Q: What does HSE06 give for Al5SiAs2Sb4 (P1, triclinic) (close pair)?
A: The computed widest gap near the Fermi level is 0.418 eV and the computed gap between filled and empty levels is 0.000 eV.

Task: estimate the PBEsol result for Ba substituting for Rb in Rb2Ag2ZrSe2Te2 (C2) (1 in 8).
Answer: computed widest gap near the Fermi level 1.402 eV and computed gap between filled and empty levels 0.000 eV

Task: estimate the HSE06+D3 result for Ga3AlSe4 (P3m1).
Answer: computed widest gap near the Fermi level 1.840 eV and computed gap between filled and empty levels 1.840 eV

Task: estimate the HSE06 result for the point defect Ni(V) (site 3 of 4) in SrV4O10 (P-1, triclinic) (1 in 8) (remark: doubtful).
Answer: computed widest gap near the Fermi level 1.912 eV

Q: What does revPBE0 give for NaCu2H2Se2O10 (C2/m) (remark: doubtful)?
A: The computed widest gap near the Fermi level is 1.562 eV.

Task: estimate the HISS result for Li2MgSi (F-43m, cubic).
Answer: computed widest gap near the Fermi level 0.585 eV and computed gap between filled and empty levels 0.585 eV

Q: What does mTASK give for a neutral Li interstitial in LiMnO4 (Cmcm) (48-atom cell)?
A: The computed widest gap near the Fermi level is 2.135 eV and the computed gap between filled and empty levels is 0.000 eV.

Q: What does HSE06 give for Cu2CrGaO4 (C2/m, monoclinic)?
A: The computed widest gap near the Fermi level is 2.911 eV, the computed gap between filled and empty levels is 2.911 eV and the largest spin moment on one atom is 2.610 μB.
Experimentally, CuGa0.5Cr0.5O2 (alloy, rhombohedral delafossite, R-3m) has a band gap of 2.79 eV (film, 300 K, UV-Vis transmittance).

Q: What does HSE06 give for pyrite-type PtP2?
A: The computed widest gap near the Fermi level is 1.683 eV and the computed gap between filled and empty levels is 1.683 eV.

Q: What does LC-ωPBE give for Mg3ZnSn2O8 (Imm2)?
A: The computed widest gap near the Fermi level is 9.917 eV and the computed gap between filled and empty levels is 9.917 eV.

Q: What does HSE06 give for the point defect Br(Se) (next to 1 Ag and 3 Pt) in Pt2AgSe4 (P2/m, monoclinic) (1 in 16)?
A: The computed widest gap near the Fermi level is 0.600 eV and the computed gap between filled and empty levels is 0.000 eV.

Q: What does optB88-vdW give for the neutral point defect As(S) (6-fold site) in Bi4As2S3 (P-3m1, trigonal) (36-atom cell)?
A: The computed widest gap near the Fermi level is 0.429 eV and the computed gap between filled and empty levels is 0.000 eV.

Task: estimate the GW (G0W0 from PBEsol) result for the point defect Ir(Nb) in T-YNbO4 (1 in 8).
Answer: computed widest gap near the Fermi level 2.628 eV and computed gap between filled and empty levels 2.628 eV
Measurements on undoped YNbO4 (C2/c) find a band gap of 4.4 eV (transmittance).

Task: estimate the HSE06 result for a neutral Y-on-In antisite (site 1 of 3) in YSc2In3N6 (Pmm2) (24-atom cell).
Answer: computed widest gap near the Fermi level 2.350 eV and computed gap between filled and empty levels 2.350 eV

Q: What does DD-RSH-CAM give for vanadium incorporated on the S sublattice in RbTlS2O8 (R32, rhombohedral) (1 in 8) (remark: doubtful: the run may have ended in a false, metastable or unconverged electronic or spin state)?
A: The computed widest gap near the Fermi level is 4.397 eV, the computed gap between filled and empty levels is 0.000 eV and the largest spin moment on one atom is 0.647 μB.

Task: estimate the HSE06 result for the point defect Al(Cd) (next to 4 S) in Pb3Cd3S4Se2 (Cm, monoclinic) (1 in 9).
Answer: computed widest gap near the Fermi level 1.462 eV and computed gap between filled and empty levels 0.000 eV

Q: What does HSE06 give for cadmoselite (CdSe)?
A: The computed widest gap near the Fermi level is 1.553 eV and the computed gap between filled and empty levels is 1.553 eV.
Experimentally, CdSe (P63mc) has a band gap of 1.8 eV (0 K).

Task: estimate the HSE06 result for Cu2CdGeSe3Te (Cm, monoclinic) (remark: doubtful).
Answer: computed widest gap near the Fermi level 0.762 eV

Task: estimate the SCAN+rVV10 result for Cl substituting for O (4-fold site) in Mg2BiAsO6 (Cmcm) (1 in 24) (remark: doubtful: the moment doesn't fit the electron count, so bands are partly filled on this k-mesh).
Answer: computed widest gap near the Fermi level 3.164 eV and computed gap between filled and empty levels 0.000 eV

Q: What does HSEsol give for the neutral point defect V(Se) (4-fold site) in a sheet of YHSe2 (32-atom cell)?
A: The computed widest gap near the Fermi level is 1.962 eV, the computed gap between filled and empty levels is 0.746 eV, the net spin moment of the cell is 0.000 μB and the largest spin moment on one atom is 0.103 μB.

Q: What does PBE0-1/3 give for a neutral Sc vacancy (11-fold site) in Sc4N2Se3 (C2/m) (27-atom cell) (remark: doubtful: the moment doesn't fit the electron count, so bands are partly filled on this k-mesh)?
A: The computed widest gap near the Fermi level is 1.343 eV, the computed gap between filled and empty levels is 0.000 eV, the net spin moment of the cell is 1.75 μB and the largest spin moment on one atom is 0.709 μB.

Task: estimate the HSE06 result for the neutral point defect Ti(La) in LaYTiO5 (P1, triclinic) (32-atom cell).
Answer: computed widest gap near the Fermi level 3.154 eV, computed gap between filled and empty levels 1.906 eV, net spin moment of the cell 1 μB and largest spin moment on one atom 0.711 μB

Task: estimate the WC result for the point defect P(Se) in Zn4SeTe3 (P-43m, cubic) (1 in 4).
Answer: computed widest gap near the Fermi level 1.304 eV and computed gap between filled and empty levels 0.000 eV

Task: estimate the DD-RSH-CAM result for Te substituting for Se in PdSe2 (P21/c) (6.25% Te).
Answer: computed widest gap near the Fermi level 1.071 eV and computed gap between filled and empty levels 1.071 eV
Experiment gives undoped PdSe2 (layered pentagonal, Pbca) a band gap of 0.5 eV (optical transmission and reflection).